Q: What does G₀W₀@r2SCAN give for Al2Te3 [Pmmn]?
A: The quasi-particle gap from single-shot GW is 1.73 eV.
Experiment gives Al2Te3 (phase not stated) a band gap of 2.4 eV.

Q: What does G₀W₀@r2SCAN give for Mg3Si4O10(O2) [Cc]?
A: The quasi-particle gap from single-shot GW is 7.74 eV.

Task: estimate the G₀W₀@r2SCAN result for Sc3Si6N11 [P4bm] (atoms: as cut).
Answer: quasi-particle gap from single-shot GW 4.25 eV

Task: estimate the G₀W₀@r2SCAN result for GaSiO3 [P43212].
Answer: quasi-particle gap from single-shot GW 5.95 eV

Task: estimate the G₀W₀@r2SCAN result for powellite (MoCaO4).
Answer: quasi-particle gap from single-shot GW 5.68 eV
Experiment gives MoCaO4 (I41/a) a band gap of 4.76 eV (single crystal, optical absorption edge).

Q: What does G₀W₀@r2SCAN give for BeHg3Se4 [I-42m]?
A: The quasi-particle gap from single-shot GW is 0.74 eV.

Q: What does G₀W₀@r2SCAN give for Sc2Ge2O7 [Fd-3m]?
A: The quasi-particle gap from single-shot GW is 6.46 eV.

Task: estimate the G₀W₀@r2SCAN result for Ga4CdAs4S [R3m].
Answer: quasi-particle gap from single-shot GW 1.20 eV